Sr3Hf2O7 (Cmc21) by HSE06 hybrid DFT => net magnetization 0.00 μB/atom
CsInSnS₄ (P1̄) by DFT (PBE) => net magnetization 0.00 μB/atom
BaMg₃Te₄ (I4̄2m), start: r²SCAN by GW (G0W0 from r2SCAN) => calculated bandgap 2.58 eV
CaPdPb (P6̄2m) by r2SCAN meta-GGA => atomic volume 23.3 A^3/atom; vs experiment: volume = 23.00 Å³/atom (diffraction)
NaVTeO6 (P1), no spin by r2SCAN meta-GGA => ΔH_f -1.78 eV atom⁻¹
CsKSr₂Cl₆ (Immm) by r2SCAN+rVV10 => energy above the convex hull of competing phases 46 meV/atom
LiSr₂ReH₆ (Fm3̄m) by DFT (PBE) => calculated bandgap 1.67 eV
NiFeVO5 (C2/c) by a learned potential, on a structure that the potential relaxed and DFT didn't => MLIP-relaxed volume (no DFT relaxation) 11.82 A^3/atom, E_f (MLIP energy and geometry, not DFT-relaxed) -1.869 eV atom⁻¹, ML-potential decomposition energy (negative if stable, structure relaxed by the potential and not by DFT) 60 meV/atom